DFT results

- isoferroplatinum (Pt3Fe): WC (remark: not the ground state) average DOS within approximately ±0.4 eV of the Fermi level 1.089 states/eV per atom, near-EF spin polarization -40.13 %, maximum local spin moment 3.214 μ_B; vs lab value: ordered moment = 3.3 μB (for Fe, neutron diffraction)
- (110) AgScY2 surface (P4/mmm, #123), d_slab = 4.9 Å: DFT (r2SCAN) γ_surf 0.92 J m-2
- Rb2TeCl6 (I4/m), (101) surface, 17.7 Å film: DFT (LDA) electron affinity (EA) 3.76 eV
- Ir2MnTe6 (C2/m), (010) surface, 4.0 Å film: HSEsol total magnetic moment per atom 0.35 μB/atom
- (100) CsH2I surface (Pmmn, #59), d_slab = 10.8 Å: hybrid DFT (HSE06) theoretical electronic band gap 4.94 eV
- Ga4Rh5Ti (P4/mmm, #123): DFT (r2SCAN) average DOS within approximately ±0.2 eV of the Fermi level 0.385 states/eV per atom
- Al3PdTa2 (P6_3/mmc, #194), neutral Va_Al, 36-atom simulation cell, with respect to the elemental phases: DFT (r2SCAN) defect formation energy 3.03 eV
- NiMoNb2 (P4/mmm, #123), Ti_Nb, substituted fraction x = 1/16: DFT (r2SCAN) average DOS within approximately ±0.4 eV of the Fermi level 0.817 states/eV per atom
- MoZrSeTe3 (P3m1, #156), P_Te (site 3 of 3), substituted fraction x = 1/12: r2SCAN+SOC average DOS within approximately ±0.4 eV of the Fermi level 0.305 states/eV per atom
- (001) PtRh5Cr6 surface (Immm, #71), d_slab = 5.6 Å: DFT (LDA) (remark: doubtful) average DOS within approximately ±0.2 eV of the Fermi level 1.610 states/eV per atom, near-EF spin polarization 0.68 %
- tungsten ditelluride (P-6m2, #187), two-dimensional (2D) nanosheet, 3-layer stack: DFT (r2SCAN) (remark: doubtful) ionization potential 4.84 eV
- Al2RuHf6 (P-62m, #189), neutral Ru_Al, 27-atom supercell: HSEsol average DOS within approximately ±0.4 eV of the Fermi level 0.728 states/eV per atom
- Al6PtLa2Si4 (R-3m, #166): DFT (r2SCAN) unit-cell parameter a 4.192 Å, unit-cell parameter c 53.15 Å, D_calc 4.602 g cm⁻³, average nearest-neighbor distance 2.614 Å, minimum interatomic distance 2.512 Å
- Sn2Hf6Ge, (10-10)-oriented slab, ~13 Å thick, indexed on the ordered crystal's axes, outermost Sn replaced by Zn: DFT (PBEsol) average nearest-neighbor distance 2.769 Å, thickness between the outermost atoms 11.13 Å, nearest-neighbour distance from a substitution site to the rest of the slab 2.709 Å
- (001) MgSe2 surface (C2/m, #12), d_slab = 9.7 Å: DFT (PBEsol) electron affinity (EA) 4.42 eV
- AgPd3La2Ge4 (P-4m2, #115), neutral Ge_Pd (5-fold site), 30-atom supercell: mTASK average DOS within approximately ±0.4 eV of the Fermi level 0.364 states/eV per atom
- La4Br5Cl (C2/m, #12), neutral Va_La (next to 4 Br and 2 Cl), 30-atom simulation cell, with respect to the elemental phases: DFT (r2SCAN) defect formation energy 0.22 eV
- Al12Cr, (001)-oriented slab, thickness ~8 Å, Ga replacing the outermost Al atoms: DFT (PBEsol) work function Φ 4.25 eV
- TaBa2Li3N4 (C2/c, #15): RS-DDH theoretical electronic band gap 3.68 eV
- (100) CrAsTe surface (Pca2_1, #29), d_slab = 9.4 Å: DFT (LDA) (remark: doubtful: it includes the strain energy of another functional's geometry) γ_surf 0.86 J m-2
- AgW4 (I4/m, #87), Cu_Ag, substituted fraction x = 1/5: DFT (LDA) average DOS within approximately ±0.4 eV of the Fermi level 0.780 states/eV per atom
- SnBe4Li8Ge3 (P-43m, #215): HSEsol hole effective mass (harmonic mean over directions) 0.114 m_0
- Pt2BiSbAs2 (P21): TPSS (remark: doubtful: it includes the strain energy of another functional's geometry) energy relative to the composition-weighted average of PtSbAs and PtBiAs in their P213 forms 7.551 meV/atom
- GaIn7Se8, neutral Va_In (site 3 of 3) in a sheet, 32-atom supercell: DFT (LDA) theoretical largest Eg near the Fermi energy 0.649 eV, theoretical ε(lowest unoccupied) − ε(highest occupied) 0.000 eV